DFT results

## KNbSe₂ (#194), -2% biaxial strain in the (0001) plane
DFT (PBE) results
lattice parameter along the a axis: 3.553 Å
unit cell dimension c: 16.51 Å
D_calc: 5.336 g/cm^3
mean nearest-neighbor separation: 2.777 Å
minimum first-shell distance around Se: 2.630 Å
maximum first-shell Se–neighbour separation r_max: 2.630 Å
experiment: unstrained KNbSe2 (P63/mmc): a = 3.48, c = 17.04 Å (diffraction)

## Na₂Co₂Nb₄O₁₃ (#12)
PBE+U results
lattice parameter along the a axis: 15.85 Å
lattice parameter b: 3.852 Å
unit cell dimension c: 9.703 Å
conventional unit-cell parameter β: 98.50 deg

## KFeSe2 (C2/c), -0.75% biaxial strain in the (001) plane
DFT (PBEsol) results
lattice parameter along the a axis: 7.063 Å
lattice parameter b: 11.43 Å
unit cell dimension c: 5.434 Å
D_calc: 4.149 g/cm^3
mean nearest-neighbor separation: 2.564 Å
minimum first-shell distance around Se: 2.308 Å

## InGaCl2Br2 (C2/m), -2% biaxial strain in the (100) plane
rev-vdW-DF2 results
lattice parameter along the a axis: 11.73 Å
lattice parameter b: 3.628 Å
unit cell dimension c: 8.008 Å
D_calc: 4.336 g/cm^3
mean nearest-neighbor separation: 2.576 Å
minimum first-shell distance around In: 3.136 Å

## tetragonal palladium monoxide
DFT (PBEsol) results
lattice parameter along the a axis: 3.033 Å
unit cell dimension c: 5.341 Å
D_calc: 8.273 g/cm^3
mean nearest-neighbor separation: 2.021 Å
experiment: a = 3.035, c = 5.325 Å (tetragonal), density 8.31 g/cm³

## GaInNSb (#156), at 0.5 GPa
rVV10 results
lattice parameter along the a axis: 3.303 Å
unit cell dimension c: 26.53 Å
D_calc: 6.364 g/cm^3
mean nearest-neighbor separation: 2.446 Å
minimum first-shell distance around Sb: 2.744 Å
maximum first-shell Sb–neighbour separation r_max: 3.767 Å

## VSSe, 2D sheet
DFT (PBE) results
lattice parameter along the a axis: 3.261 Å
lattice parameter b: 5.647 Å
mean nearest-neighbor separation: 2.413 Å
distance between the outermost atomic planes: 3.227 Å

## Si₃C₂Ge (#156)
DFT (PBEsol) results
remark: doubtful: the k-mesh, or the interpolation on it, may be too coarse
lattice parameter along the a axis: 3.050 Å
unit cell dimension c: 19.31 Å
mean nearest-neighbor separation: 2.055 Å
maximum first-shell Si–neighbour separation r_max: 2.698 Å

## perovskite Ti₃AlC
DFT (PBEsol) results
lattice parameter along the a axis: 4.141 Å
D_calc: 4.269 g/cm^3
mean nearest-neighbor separation: 2.242 Å
experiment: a = 4.15 Å (ordered fcc)

## TiIrSi₂ (#11), -1% biaxial strain in the (001) plane
DFT (r2SCAN) results
lattice parameter along the a axis: 4.638 Å
lattice parameter b: 3.942 Å
unit cell dimension c: 6.239 Å
D_calc: 8.753 g/cm^3
mean nearest-neighbor separation: 2.427 Å
minimum first-shell distance around Ir: 2.417 Å

## SrCr₄O₇ (#15)
PBE+U results
lattice parameter along the a axis: 13.86 Å
lattice parameter b: 9.997 Å
unit cell dimension c: 5.413 Å
conventional unit-cell parameter β: 105.9 deg

## CuPt-ordered In₂AsSb
DFT (PBEsol) results
lattice parameter along the a axis: 4.460 Å
unit cell dimension c: 21.88 Å
D_calc: 5.633 g/cm^3
mean nearest-neighbor separation: 2.686 Å
minimum first-shell distance around In: 2.637 Å
maximum first-shell In–neighbour separation r_max: 2.823 Å

## Ti₄FePb₂ (#140)
DFT (PBE) results
lattice parameter along the a axis: 10.59 Å
unit cell dimension c: 4.946 Å

## HfTiZr₂O₈ (#21)
DFT (PBE) results
lattice parameter along the a axis: 5.604 Å
lattice parameter b: 10.50 Å
unit cell dimension c: 5.610 Å
D_calc: 5.400 g/cm^3
mean nearest-neighbor separation: 2.023 Å

## Pt₄CuAl₁₀ (#139), +2.4% uniaxial strain along [110]
DFT (PBE) results
lattice parameter along the a axis: 4.206 Å
unit cell dimension c: 29.45 Å
D_calc: 7.103 g/cm^3
mean nearest-neighbor separation: 2.562 Å
minimum first-shell distance around Pt: 2.568 Å
maximum first-shell Pt–neighbour separation r_max: 2.580 Å

## InGa₃As₃Sb (#8), +4.5% uniaxial strain along [001]
DFT (r2SCAN) results
lattice parameter along the a axis: 13.70 Å
lattice parameter b: 4.124 Å
unit cell dimension c: 7.558 Å
D_calc: 5.288 g/cm^3
mean nearest-neighbor separation: 2.520 Å
minimum first-shell distance around As: 2.455 Å